At the r2SCAN+rVV10 level, ZrIBr in #31 shows a formation energy per atom of -1.25 eV per atom.
At the hybrid DFT (HSE06) level, cubic calcium hexafluorozirconate shows a calculated minimum direct band gap of 9.32 eV, a crystal density of 2.61 g cm⁻³ and a decomposition energy (negative if stable) of -39 meV atom⁻¹.
At the r2SCAN+U level, U2CoO6 in #150 shows a B0 of 151 GPa.
At the DFT (r2SCAN) level, Ni4CoCe in #65 shows a crystal density of 8.88 g cm⁻³, a decomposition energy (negative if stable) of 23 meV atom⁻¹, an energy of cohesion of 4.79 eV per atom and a Fermi-level density of states of 0.73 per eV per atom.
According to DFT (PBE), Al6Pt3Pd6Mg2Sr2 in #166 has a volume per atom of 17.7 Å³/atom.
At the DFT (r2SCAN) level, Co3Re5H in #156 shows a B0 of 302 GPa.
According to hybrid DFT (HSE06), LiAgO2 in Imm2 has a calculated minimum direct band gap of 2.31 eV.
According to DFT (r2SCAN), PtNiF6 in #148 has a crystal density of 6.42 g cm⁻³, a decomposition energy (negative if stable) of -86 meV atom⁻¹ and an energy of cohesion of 3.78 eV per atom. Measurements on PtNiF6 (R-3) find a density of 6.35 g/cm³ (LiSbF6 type, powder).
At the DFT (r2SCAN) level, NiCo4Y in #191 shows a net magnetic moment μ of 1.14 μ_B/atom.
At the DFT (r2SCAN) level, NbLiK2F6 in #139 shows a crystal density of 3.50 g cm⁻³, a decomposition energy (negative if stable) of 57 meV atom⁻¹ and an energy of cohesion of 4.58 eV per atom.
According to a test of r2SCAN's magnetic order (no splitting calculated), RbMnAs in P4/nmm has an average altermagnetic spin splitting (HSE06) of 0.000 eV.
At the DFT (r2SCAN) level, ZrU3N4Se2 in #164 (remark: the crystal is unstable) shows an energy liberated by reaction with solid H2O of 1.20 eV per molecule.
At the a Pourbaix diagram (r2SCAN+rVV10, with tabulated energies of ions and oxides) level, defect chalcopyrite HgIn2Te4 in I-4 shows a peak proportion of atoms other than oxygen and hydrogen passing into solution or the gas phase in the −0.7 to 0.7 V window at pH 1 of 100 %, a volume ratio of oxygen-containing solid products to the parent phase at its least stable potential between −0.7 and 0.7 V at pH 1 of 0.0 and a maximum Pourbaix decomposition energy at pH 1 from −0.7 to 0.7 V of 1.08 eV per atom.
According to DFT (r2SCAN), CuAgCs2O2 in #12 has a formation energy per atom of -0.96 eV per atom.
At the r2SCAN+U level, Rb2Os2Mo6O27 in P-1 shows a calculated energy band gap of 2.56 eV.
According to r2SCAN+rVV10 with independent particles and HSE06's gap, where absorption reaches 1 per μm, orthorhombic cesium lead bromide (gap: HSE06, wavelength: 589, thickness: 500) (remark: by direct transitions alone, 0.15 eV above the indirect gap) has a threshold energy hν for an absorption coefficient of 1 per micron of 4.13 eV.
At the DFT (r2SCAN) level, CuAg3F6 in #225 shows a net magnetic moment μ of 0.00 μ_B/atom.
At the DFT (r2SCAN) level, NaF (sodium fluoride) in #63 shows a formation energy per atom of -2.86 eV per atom. Experiment gives NaF (Fm-3m) a formation enthalpy of -135.94 kcal/mol (298 K).
According to r2SCAN+U, FeCdRb2F6 in #71 has a net magnetic moment μ of 0.00 μ_B/atom.
According to DFT (PBE), RbAu (rubidium auride) in #216 has a volume per atom of 62.5 Å³/atom. In experiments on RbAu (Pm-3m), the volume is 34.64 Å³/atom (diffraction).
At the r2SCAN+rVV10 level, TiCrF5 in #15 shows a net magnetic moment μ of 0.00 μ_B/atom. Experimentally, it has a saturation moment per atom of 0.254 μB.
According to r2SCAN+rVV10, AgNaRb2Br6 in #87 has a crystal density of 4.07 g cm⁻³, a decomposition energy (negative if stable) of 82 meV atom⁻¹ and an energy of cohesion of 2.70 eV per atom.
According to hybrid DFT (HSE06), BSF in #38 has a calculated energy band gap of 3.64 eV.
At the r2SCAN+rVV10 level, Sb2O3 (antimony trioxide) in #110 shows a volume per atom of 21.4 Å³/atom. In experiments on Sb2O3 (Fd-3m), the volume is 17.34 Å³/atom (diffraction).